Simulation summary

BeO (P4$_2$/mnm, no. 136) | MN15 | calculated E$_{gap}$ 10.71 eV [lab value: BeO (wurtzite, P63mc): band gap 10.6 eV]
Mg$_2$Cd$_4$S$_3$Se$_3$ (P3m1, no. 156), external pressure of 4.5 GPa | r²SCAN | lowest q = 0 optical phonon frequency ν$_{opt}$ (minus sign if imaginary) 20.11 cm⁻¹ | relative permittivity ε$_r$ (electronic contribution, averaged over directions) 5.170 | direction-averaged n(0) 2.274
NaC$_2$Se$_2$ (C2/m, no. 12) | AM05 | m$_h$* (harmonic average over directions) 0.442 m₀
orthorhombic PdSi | HSE03 | average DOS within approximately ±0.2 eV of the Fermi level 0.212 states/eV per atom